Simulation summary

DFT-r2SCAN predicts that CaPtSi3 (I4mm, tetragonal) has a Drude plasma energy of 4.8 eV, a square root of the mean-square Fermi velocity of 0.76 ×10⁶ m/s, a logarithmic average phonon frequency ω_log of 20 meV, a λ-weighted rms phonon frequency √⟨ω²⟩ of 27 meV, a λ⟨(ħω)²⟩ of 370 meV² and a median phonon energy weighted by α²F(ω)/ω of 20 meV. r2SCAN with spin–orbit coupling gives electrons in the conduction band of Ag2CdGeTe2Se2 (C2, monoclinic) (remark: The undoped crystal's own electrons and holes change the coefficient by 10 μV/K or more up to 10¹⁸ per cm³ at 600 K and up to 10¹⁹ at 900 K, and the second set's often at heavier doping and lower temperature too. Those values hang on the gap, and on giving electrons and holes the same relaxation time. r2SCAN usually makes a gap too narrow. HSE06 gives these bands a gap of 0.67 eV) a 600 K Seebeck coefficient when doped to 1e+18 carriers per cubic centimeter of -202 μV K⁻¹, a 600 K Seebeck coefficient when doped to 1e+19 carriers per cubic centimeter of -127 μV K⁻¹ and a 600 K Seebeck coefficient when doped to 1e+20 carriers per cubic centimeter of -94 μV K⁻¹. r2SCAN+U predicts that perovskite TmVO3 has a single-axis rms displacement u_rms (Tm, 0 K) of 0.031 angstrom, a single-axis rms displacement u_rms (V, 0 K) of 0.035 angstrom and a single-axis rms displacement u_rms (O, 0 K) of 0.054 angstrom. DFT-r2SCAN gives ScIn3S6 (P21/m) a phonon cutoff frequency of 361 cm^-1, a highest long-wavelength LO phonon frequency ω_LO of 361 cm^-1, a centroid of the phonon DOS of 192 cm^-1, a Debye temperature from the mean phonon frequency of 368 K, a maximum phonon gap of 9 cm^-1 and a zero-point energy of 35.6 meV/atom. r2SCAN+rVV10 and r2SCAN gives K3TaS4 (Pnma, orthorhombic) an electron Fröhlich coupling constant of 7.51, a Fröhlich polaron coupling constant for holes of 5.60 and an average LO phonon energy of 20 meV. DFT-r2SCAN predicts that Sc4Se3S2 (C2/m, monoclinic) has a superconducting T_c for a Coulomb pseudopotential of 0.10 of 0.69 K and a superconducting T_c for a Coulomb pseudopotential of 0.16 of 0.00 K. r2SCAN+rVV10 predicts that α-Cs3Sb2Cl9 (P-3m1) has a highest linear electro-optical (Pockels) coefficient of 0.00 pm/V, a largest EO figure of merit n³r of 0.00 pm/V and a largest n³r divided by the dielectric constant along the field of 0.00 pm/V. DFT-r2SCAN predicts that Ho5S7 (C2/m, monoclinic) has a maximum phonon energy of 44 meV. r2SCAN with spin–orbit coupling predicts that holes in the valence band of RhGa3 (P4_2/mnm, tetragonal) (remark: The undoped crystal's own electrons and holes change the coefficient by 10 μV/K or more up to 10²¹ per cm³ at 300 K, up to 10²¹ at 600 K and up to 10²¹ at 900 K, and the second set's often at heavier doping and lower temperature too. Those values, of which some even have their sign reversed, hang on the overlap, and on giving electrons and holes the same relaxation time. HSE06 gives these bands no gap) has a 300 K Seebeck coefficient when doped to 1e+18 carriers per cubic centimeter of 2 μV K⁻¹, a 300 K Seebeck coefficient when doped to 1e+19 carriers per cubic centimeter of 2 μV K⁻¹, a 300 K Seebeck coefficient when doped to 1e+20 carriers per cubic centimeter of 5 μV K⁻¹ and a 300 K Seebeck coefficient when doped to 1e+21 carriers per cubic centimeter of 18 μV K⁻¹. r2SCAN+U predicts that TiVF6 (R-3, rhombohedral) (T = 300 K) has a phonon thermal conductivity along the a axis of 5.6 W m⁻¹ K⁻¹, a lattice thermal conductivity κ_l in the b direction of 5.6 W m⁻¹ K⁻¹ and a phonon thermal conductivity parallel to c of 7.9 W m⁻¹ K⁻¹. r2SCAN+U gives Ni2InSbO6 (R3, rhombohedral) (remark: without LO-TO splitting) a highest-frequency Γ mode without LO–TO splitting of 689 cm^-1. Experimentally, it has a highest zone-centre phonon of 702 cm⁻¹ (single crystal, 300 K, polarized Raman scattering). r2SCAN with spin–orbit coupling gives holes in the valence band of RbCdAuS2 (Pcca, orthorhombic) a 900 K Seebeck coefficient when doped to 1e+18 carriers per cubic centimeter of 670 μV K⁻¹, a 900 K Seebeck coefficient when doped to 1e+19 carriers per cubic centimeter of 473 μV K⁻¹, a 900 K Seebeck coefficient when doped to 1e+20 carriers per cubic centimeter of 281 μV K⁻¹ and a 900 K Seebeck coefficient when doped to 1e+21 carriers per cubic centimeter of 127 μV K⁻¹.